Computed values

1. Ni₇V₃ in #12: a learned potential, at 300 K with vibrations, on a structure that the potential relaxed and DFT didn't volume at 300 K with vibrations by a learned potential 11.33 Å³ per atom
2. InAlB₂O₆ in #148: a learned potential, at 300 K with vibrations, on a structure that the potential relaxed and DFT didn't volume at 300 K with vibrations by a learned potential 9.07 Å³ per atom
3. HgAg₄Ge₂S₇ in #9: a learned potential, at 300 K with vibrations, on a structure that the potential relaxed and DFT didn't volume at 300 K with vibrations by a learned potential 22.32 Å³ per atom; vs observed: volume 22.32 Å³/atom (diffraction)
4. GaMg₂AgTe₄ in #121: a learned potential, at 300 K with vibrations, on a structure that the potential relaxed and DFT didn't volume at 300 K with vibrations by a learned potential 31.53 Å³ per atom
5. Cu₃Ni₃Ti₂ in #155: a learned potential, at 300 K with vibrations, on a structure that the potential relaxed and DFT didn't volume at 300 K with vibrations by a learned potential 12.47 Å³ per atom
6. double perovskite LiBa2ReO6 in Fm-3m: a learned potential, at 300 K with vibrations, on a structure that the potential relaxed and DFT didn't volume at 300 K with vibrations by a learned potential 13.36 Å³ per atom
7. PtRhCa₂P₂ in #26: a learned potential, at 300 K with vibrations, on a structure that the potential relaxed and DFT didn't volume at 300 K with vibrations by a learned potential 19.43 Å³ per atom